First-principles data

Formula & Space group & System & Functional & Remark & Result & measured \\
\hline
orthorhombic LiAgH2O2 & Pma2 & at 6 GPa & DFT (PBE) & - & calculated direct band gap 1.155 eV & - \\
tetragonal Pb2ZnN2 & I4/mmm & - & DFT (PBEsol) & - & mean atomic volume 17.9 Å³/atom & - \\
monoclinic CrTaTe4 & P2/m & spins alternating (100) planes & vdW-DF-cx & doubtful: it includes the strain energy of another functional's geometry & E − E(FM start) -18.92 meV per Cr atom & - \\
hexagonal Y3CdAlS7 & P6_3 & - & DFT (PBE) & - & effective mass of electrons 0.56 m_e & - \\
orthorhombic GaB3N3Sb & Pmm2 & at 2 GPa & DFT-LDA & - & density of states within about 0.2 eV of the Fermi energy 0.112 states/eV per atom & - \\
orthorhombic InCu3O2 & Pmma & - & SevenNet-0 (machine-learned potential) & - & mean atomic volume 14.9 Å³/atom & - \\
rhombohedral germanium selenide & R3m & - & DFT-LDA & - & mean atomic volume 21.2 Å³/atom & GeSe (Pnma): volume 22.91 Å³/atom (diffraction) \\
hexagonal NbMo2TaS8 & P-6m2 & at 2 GPa & PBE+D3(BJ) & doubtful & density of states within about 0.4 eV of the Fermi energy 0.346 states/eV per atom & - \\
InBPSb & R3m & - & PET-OMAD-S (machine-learned potential) & - & mean atomic volume 21.4 Å³/atom & - \\
Y2Sc2GaN5 & R3m & -3% biaxial strain in the (0001) plane & DFT (PBEsol) & - & relative change in the (0001) interplanar spacing 1.557 % & - \\
MoTiSe4 & - & sheet & DFT (PBE) & - & density of states within about 0.2 eV of the Fermi energy 0.584 states/eV per atom & - \\
hexagonal LaCu5 & P6/mmm & on the lattice of LaIr5 & DFT (PBEsol) & - & density of states within about 0.2 eV of the Fermi energy 0.664 states/eV per atom & - \\
tetragonal HfSnO4 & P-4m2 & - & MACE-MPA-0 (machine-learned potential) & without LO-TO splitting & highest optical phonon frequency at Γ 669 cm⁻¹ & - \\
orthorhombic ZnSnPAs & I2_12_12_1 & -1% biaxial strain in the (001) plane & DFT (PBE) & - & mean atomic volume 24.5 Å³/atom & - \\
cubic AlSb (aluminum antimonide) & F-43m & +2% biaxial strain in the (001) plane & SCAN & - & lowest zone-centre optic mode frequency (negative when imaginary) 310.5 cm⁻¹ & - \\
ScNbO4 & P-4m2 & on the lattice of YNbO4 & rSCAN & doubtful & effective mass of electrons 0.68 m_e & - \\